DFT results

r²SCAN run on Mo3Co3Sn2Si2 (Pm) finished: heat of formation = 0.02 eV/atom
r²SCAN+D3(BJ)-ATM run on ordered Ta0.5Nb0.5Se4 (110) surface (P422), 8.3 Å thin film (remark: doubtful: it includes the strain energy of another functional's geometry) finished: specific surface energy = 0.23 J m-2
PBEsol run on Li3Ga2 (R-3m), (10-11) surface, 10.9 Å film finished: vacuum work function = 3.07 eV
PET-OMat-S (machine-learned potential) run on rutile germanium dioxide (110) surface (P4_2/mnm), 6.3 Å thin film finished: specific surface energy = 0.64 J m-2
LDA run on rocksalt calcium sulfide, point defect P_S, with 12.5% phosphorus finished: net spin magnetisation per cell = 0.906 μ_B, largest single-site spin moment (m_max) = 0.253 μ_B
WC run on Co2NiSi6 (Immm) finished: density of states N(E) averaged over approximately E_F ± 0.2 eV = 0.214 states/eV per atom
HSEsol run on marcasite-type ruthenium diantimonide (100) surface, 9.0 Å thin film finished: calculated E_gap = 0.00 eV; vs experiment: bulk RuSb2 (marcasite, Pnnm): band gap = 0.29 eV (single crystal, electrical resistivity)
MACE-MPA-0 (machine-learned potential) run on Co5Cu (P-62m) finished: heat of formation = 0.07 eV/atom